DFT (r2SCAN) gives the (110) surface plane of Ta₇W₅ (P4/mmm, No. 123) a work function φ of 4.85 eV. DFT (r2SCAN) predicts that the (101̄0) surface plane of Hf₂GaC (P6₃/mmc, No. 194) has a work function φ of 3.77 eV. DFT (r2SCAN) gives the (210) surface plane of pyrite-type nickel diarsenide (non-spin-polarized) a work function φ of 4.96 eV. r2SCAN+rVV10 gives the (001) surface plane of Y₃AuO (Pnma, No. 62) a work function φ of 2.78 eV. DFT (r2SCAN) gives the (0001) surface plane of SrCuGe (P6̄m2, No. 187) a work function φ of 1.72 eV. DFT (r2SCAN) gives the (201) surface plane of Ti₆TlBi (Pm3̄, No. 200) a work function φ of 3.95 eV. DFT (r2SCAN) gives the (101) surface plane of MnNi₆Ge (P4/mmm, No. 123) a work function φ of 4.39 eV. DFT (r2SCAN) predicts that the (113) surface of Li2BaMg10 (Fmmm) has a work function φ of 3.29 eV. DFT (r2SCAN) predicts that the (310) surface plane of UMn (Fd3̄m, No. 227) has a work function φ of 3.48 eV. r2SCAN+rVV10 gives the (101̄0) surface plane of Zr₆MnBi₂ (P6̄2m, No. 189) a work function φ of 3.84 eV. DFT (r2SCAN) predicts that the (110) surface plane of FeBe₃ (Pm3̄m, No. 221) has a work function φ of 4.63 eV. r2SCAN+rVV10 gives the (010) surface plane of Sc₅GeTe₅ (C2/m, No. 12) a work function φ of 4.02 eV. DFT (r2SCAN) gives the (213) surface plane of Sc₃TaRu₄ (I4/mmm, No. 139) a work function φ of 3.60 eV. r2SCAN+rVV10 gives the (011) surface plane of Pd₂SnBi (Pmmn, No. 59) a work function φ of 4.49 eV. DFT (r2SCAN) predicts that the (011̄2) surface plane of tantalum heminitride (P3̄m1, No. 164) has a work function φ of 4.09 eV. DFT (r2SCAN) gives the (110) surface plane of Sc₁₂Co₆Al (Im3̄, No. 204) a work function φ of 3.56 eV. DFT (r2SCAN) gives the (21-31) surface of LaMg3Ga2 (P6/mmm) a work function φ of 3.52 eV. DFT (r2SCAN) predicts that the (101) surface of Pd21Ge8 (I41/a) has a work function φ of 4.67 eV. DFT (r2SCAN) predicts that the (112̄2) surface plane of delta-AuSn has a work function φ of 4.43 eV. r2SCAN+rVV10 gives the (011) surface plane of LuWN₂ (Pnma, No. 62) a work function φ of 2.72 eV. DFT (r2SCAN) predicts that the (0001) surface plane of Mg₂PtGa (P6₃/mmc, No. 194) has a work function φ of 3.03 eV. DFT (r2SCAN) gives the (112) surface plane of NbCoAs (Pnma, No. 62) a work function φ of 4.36 eV. DFT (r2SCAN) gives the (010) surface of PtSn4 (Ccce) a work function φ of 4.20 eV. In experiments on PtSn4 (orthorhombic PtSn4, Ccce), the work function is 4.7 eV (film, (010) face, photoemission secondary electron cut-off). DFT (r2SCAN) predicts that the (101) surface of MnPt (P4/mmm) has a work function φ of 4.92 eV.